Simulation summary

| formula | symmetry | system | functional | volume [Å³/atom] | measured |
|---|---|---|---|---|---|
| Sb | No. 221 | - | DFT (r2SCAN) | 30 | volume 31.55 Å³/atom (diffraction) |
| LaNi4Au | No. 187 | - | DFT (r2SCAN) | 16 | - |
| RuSn2 | No. 140 | under an applied pressure of 15 GPa | DFT (r2SCAN) | 18 | RuSn2 (I4/mcm) at ambient pressure: volume 19.37 Å³/atom (diffraction) |
| MnFeCo2 | No. 10 | (010)-plane biaxial strain: +2.4% | MEAM (force field) | 12 | - |